Computed values

LiLa2AuO2Te2 [P-4m2], +1.5% equibiaxial strain in (001) by HSE => calculated minimum direct energy gap 2.187 eV, E_strained − E_unstrained 3.436 meV per atom, mean in-plane stress (negative in compression) 1.766 GPa
ZnAl2Se4 [I-42m], +1% biaxial strain in the (110) plane by GGA-PBEsol => calculated minimum direct energy gap 1.899 eV; vs measured: ZnAl2Se4 (I-4): band gap 3.52 eV (at 13 K, by optical spectroscopy, on a single crystal)
strontium aluminum niobate [Fm-3m], +3% biaxial strain in (111), no Poisson relaxation by HSE => calculated minimum direct energy gap 4.376 eV, E_strained − E_unstrained 27.20 meV per atom, mean in-plane stress (negative in compression) 11.95 GPa
Pb3SrNb2O9 [P-3m1] by DD-RSH-CAM => calculated minimum direct energy gap 4.848 eV
Sn2TiO4 [P-3m1] by GW (G₀W₀@HSE06) => calculated minimum direct energy gap 3.322 eV; vs measured: Sn2TiO4 (P42/mbc): optical gap 1.5 eV (roughly, the onset of the photovoltage, at an unstated temperature, by surface photovoltage spectroscopy, on a powder)
rock-salt calcium monotelluride [Fm-3m], -3.6% biaxial strain in (001), no Poisson relaxation by GW (G₀W₀@PBE) => calculated minimum direct energy gap 3.675 eV
Ca2AlNbO6 [I4/m], with the lattice vectors of Sr2AlNbO6 by GGA-PBEsol => calculated minimum direct energy gap 3.306 eV
Ba4SnSiO8 [Pm] by HSE => calculated minimum direct energy gap 4.948 eV
Y2ScInN4 [Cmmm], -1.2% equibiaxial strain in (001) by GGA-PBEsol => calculated minimum direct energy gap 0.724 eV
Na2PbGeCl6 [R3] by HSE => calculated minimum direct energy gap 4.637 eV
TaNbBi2O10 [Amm2] by WC => calculated minimum direct energy gap 1.019 eV
Cs4RbCuO2Te [P4/mmm] by mBEEF => calculated minimum direct energy gap 1.062 eV
Be4SO3 [Amm2], -1% equibiaxial strain in (001) by HSE => calculated minimum direct energy gap 4.127 eV
ordered K2S0.5Se0.5 [R-3m] by mBJ => calculated minimum direct energy gap 4.629 eV
CsRbCd2P2 [P4mm] by GW (G₀W₀@PBEsol) => calculated minimum direct energy gap 1.097 eV
FrAu2CuTe2 [C2/m] by r²SCAN => calculated minimum direct energy gap 1.202 eV
Cu2SnCl6 [R3] by PBEsol+D3(BJ) => calculated minimum direct energy gap 0.742 eV
AlBP2 [P3m1], uniaxial strain ε = +2% along [11-20] by DFT-LDA => calculated minimum direct energy gap 1.071 eV
Li2MgHgN2 [R3m] by HSE => calculated minimum direct energy gap 0.350 eV
Au2InScSe3S [P1] by HSE12s => calculated minimum direct energy gap 1.973 eV
ordered AlAs0.6Sb0.4 [Imm2], +3% biaxial strain in (001), no Poisson relaxation by SCAN => calculated minimum direct energy gap 1.112 eV
γ-gallium monoselenide, uniaxial strain ε = +0.8% along [11-20] by PBE0 => calculated minimum direct energy gap 2.439 eV; vs measured: unstrained GaSe (R3m): band gap 2.0 eV
ZrSi2O6 [C2/m] by HSE => calculated minimum direct energy gap 5.566 eV
CdI2-type hafnium(IV) selenide by r2SCANh => calculated minimum direct energy gap 2.317 eV; vs measured: smallest direct gap 2.02 eV (1T, reflectivity)